Simulation summary

Cu4OSe (space group P-43m) by MACE-MPA-0 (machine-learned potential) => volume 17.7 Å³ per atom
intermetallic PtSn4 (space group Ccce), (110) slab, thickness t = 8.4 Å by r2SCAN+rVV10 => density of states within about 0.2 eV of the Fermi level 0.454 states/eV per atom
In2O2ClBr (space group Pmm2), free-standing 2D crystal, 1L by LDA (remark: doubtful) => ionization potential 7.33 eV
HfZr3C3N (space group R3m), tungsten on the hafnium site (W_Hf), site fraction 1/4 by PET-OMat-S (machine-learned potential) => substitution energy 3.01 eV
MgGeO3 (space group R32) by r2SCAN => volume 9.6 Å³ per atom [measured: MgGeO3 (C2/c): volume = 10.88 Å³/atom (293 K, diffraction)]
Ga4TeSeS2 (space group P3m1), silicon on the gallium site (Si_Ga) (site 4 of 4), site fraction 1/16 by vdW-DF-C09 (remark: doubtful: it includes the strain energy of another functional's geometry) => substitution energy 1.38 eV
In3NAsSb (space group P3m1) by SevenNet-0 (machine-learned potential) => shear modulus (Hill average) 10.01 GPa, Young's modulus (Hill average) 28.17 GPa, elastic constant C11 61.87 GPa, elastic constant C12 46.77 GPa, elastic constant C13 38.19 GPa, elastic constant C33 90.63 GPa
ordered Nb0.5Ta0.5Si (space group Amm2), (010) slab, thickness t = 6.5 Å by RPBE => work function 3.95 eV